DFT results

DyO6RhSr3 in R-3c, No. 167, T = 300 K | DFT (r2SCAN) | κL: 5.3 W/m-K | kL (no isotope scattering): 5.4 W/m-K | lattice thermal conductivity including grain-boundary scattering (100 nm grains): 3.8 W/m-K | lattice thermal diffusivity (D_lat): 2.2 mm²/s | constant-volume heat capacity: 2.43 MJ/(m³ K) | anharmonic phonon linewidth as a percentage of phonon frequency (weighted by heat capacity): 1.7
LaNiO6RuSr in Pc, No. 7, T = 300 K | r2SCAN+U | κL: 4.0 W/m-K | kL (no isotope scattering): 4.0 W/m-K | lattice thermal conductivity including grain-boundary scattering (100 nm grains): 2.6 W/m-K | lattice thermal diffusivity (D_lat): 1.4 mm²/s | constant-volume heat capacity: 2.74 MJ/(m³ K) | anharmonic phonon linewidth as a percentage of phonon frequency (weighted by heat capacity): 2.4
O3RuSr in Pnma, No. 62, T = 300 K | DFT (r2SCAN) | κL,a: 4.8 W/m-K | κL along b: 4.4 W/m-K | lattice thermal conductivity κl in the c direction: 4.3 W/m-K [expt.: thermal conductivity = 5.97 W/(m K) (perovskite)]
Er2Si2O7 in C2/m, at 300 K | DFT (r2SCAN) | κL,a: 10 W/m-K | κL along b: 6.4 W/m-K | lattice thermal conductivity κl in the c direction: 8.4 W/m-K [expt.: thermal conductivity = 4.6 W/(m K) (polycrystal, 295 K, steady-state thermoreflectance)]
CuMoO6Te in P21212, No. 18, T = 300 K | r2SCAN+rVV10 | κL: 2.4 W/m-K | kL (no isotope scattering): 2.5 W/m-K | lattice thermal conductivity including grain-boundary scattering (100 nm grains): 2.0 W/m-K | lattice thermal diffusivity (D_lat): 0.98 mm²/s | constant-volume heat capacity: 2.48 MJ/(m³ K) | anharmonic phonon linewidth as a percentage of phonon frequency (weighted by heat capacity): 3.2
ISSm in R-3m, No. 166, T = 300 K | r2SCAN+rVV10 | κL: 2.2 W/m-K | kL (no isotope scattering): 2.2 W/m-K | lattice thermal conductivity including grain-boundary scattering (100 nm grains): 1.6 W/m-K | lattice thermal diffusivity (D_lat): 1.8 mm²/s | constant-volume heat capacity: 1.20 MJ/(m³ K) | anharmonic phonon linewidth as a percentage of phonon frequency (weighted by heat capacity): 1.8
CuScOTe in P4/nmm, at 300 K | DFT (r2SCAN) | κL,a: 2.6 W/m-K | κL along b: 2.6 W/m-K | lattice thermal conductivity κl in the c direction: 0.77 W/m-K
CdHg2MgS4 in I-42m, No. 121, T = 300 K | r2SCAN+rVV10 | κL,a: 1.1 W/m-K | κL along b: 1.1 W/m-K | lattice thermal conductivity κl in the c direction: 0.57 W/m-K
A-type Ce2O3, T = 300 K | r2SCAN+U | κL,a: 3.9 W/m-K | κL along b: 3.9 W/m-K | lattice thermal conductivity κl in the c direction: 3.8 W/m-K
Cl3Y2 in C2/m, No. 12, T = 600 K | r2SCAN+rVV10 | κL: 2.0 W/m-K | kL (no isotope scattering): 2.0 W/m-K | lattice thermal conductivity including grain-boundary scattering (100 nm grains): 1.6 W/m-K | lattice thermal diffusivity (D_lat): 1.2 mm²/s | constant-volume heat capacity: 1.60 MJ/(m³ K) | anharmonic phonon linewidth as a percentage of phonon frequency (weighted by heat capacity): 2.7
RhSn2 in I4/mcm, No. 140, T = 600 K | DFT (r2SCAN) (remark: metallic, and in good metals electrons carry most of the heat; by r2SCAN, their part is 39 W/(m K) at 300 K; the lattice part leaves out scattering by electrons, so may be too high) | κL: 1.2 W/m-K | kL (no isotope scattering): 1.2 W/m-K | lattice thermal conductivity including grain-boundary scattering (100 nm grains): 1.1 W/m-K | lattice thermal diffusivity (D_lat): 0.58 mm²/s | constant-volume heat capacity: 2.09 MJ/(m³ K) | anharmonic phonon linewidth as a percentage of phonon frequency (weighted by heat capacity): 7.9
B2Cu2SSe3 in C2, No. 5, T = 300 K | DFT (r2SCAN) | κL,a: 7.5 W/m-K | κL along b: 6.8 W/m-K | lattice thermal conductivity κl in the c direction: 6.8 W/m-K
orthorhombic antiperovskite OSiSr3, T = 600 K | r2SCAN+rVV10 | κL: 1.4 W/m-K | kL (no isotope scattering): 1.4 W/m-K | lattice thermal conductivity including grain-boundary scattering (100 nm grains): 1.3 W/m-K | lattice thermal diffusivity (D_lat): 0.89 mm²/s | constant-volume heat capacity: 1.61 MJ/(m³ K) | anharmonic phonon linewidth as a percentage of phonon frequency (weighted by heat capacity): 6.3
O15Pb5Ti4Zr in Cmm2, No. 35, T = 300 K | DFT (r2SCAN) | κL: 2.4 W/m-K | kL (no isotope scattering): 2.4 W/m-K | lattice thermal conductivity including grain-boundary scattering (100 nm grains): 2.0 W/m-K | lattice thermal diffusivity (D_lat): 0.94 mm²/s | constant-volume heat capacity: 2.52 MJ/(m³ K) | anharmonic phonon linewidth as a percentage of phonon frequency (weighted by heat capacity): 5.3
Zn3Sn2O7 in Cmc21, at 300 K | DFT (r2SCAN) | κL: 5.9 W/m-K | kL (no isotope scattering): 6.0 W/m-K | lattice thermal conductivity including grain-boundary scattering (100 nm grains): 3.6 W/m-K | lattice thermal diffusivity (D_lat): 2.0 mm²/s | constant-volume heat capacity: 2.92 MJ/(m³ K) | anharmonic phonon linewidth as a percentage of phonon frequency (weighted by heat capacity): 2.1
Ba4OBr6 in P63mc, at 300 K | r2SCAN+rVV10 | κL: 0.73 W/m-K | kL (no isotope scattering): 0.73 W/m-K | lattice thermal conductivity including grain-boundary scattering (100 nm grains): 0.60 W/m-K | lattice thermal diffusivity (D_lat): 0.59 mm²/s | constant-volume heat capacity: 1.22 MJ/(m³ K) | anharmonic phonon linewidth as a percentage of phonon frequency (weighted by heat capacity): 2.7